Simulation summary

CaY2Pd2 (space group C2/m) by DFT (r2SCAN) → volume 25.6 Å^3/atom
AcPtInSn2 (space group P4mm) by DFT (r2SCAN) → volume 26.3 Å^3/atom
BaYPb (space group I4/mmm) by DFT (PBE) → volume 38.5 Å^3/atom
KZnP (space group P6_3/mmc) by r2SCAN+rVV10 → volume 23.7 Å^3/atom [observed: volume = 24.48 Å³/atom (diffraction)]
Zr2SiP3 (space group P-4m2) by DFT (LDA) → volume 16.1 Å^3/atom
W5Al2C4 (space group R3m) by DFT (r2SCAN) → volume 12.0 Å^3/atom
TaRuH (space group Pmma) by r2SCAN+rVV10 → volume 11.0 Å^3/atom
KCoS2 (space group P-3m1) by r2SCAN+rVV10 → volume 18.2 Å^3/atom